Task: estimate the r2SCAN result for cubic ZrPd6O8 (Fm-3m).
Answer: volume 14.4 Å³/atom

In experiments on Ca4SiN4 (P21/c), the volume is 15.05 Å³/atom (293 K, diffraction).
Q: What does PBEsol give for cubic Ca4SiN4 (P-43m)?
A: The volume is 14.0 Å³/atom.

Q: What does r2SCAN+rVV10 give for monoclinic SnZn2Cs4GeTe8 (Cc)?
A: The volume is 40.0 Å³/atom.

Task: estimate the r2SCAN result for trigonal ZnCdPrKS4 (P3m1).
Answer: volume 25.4 Å³/atom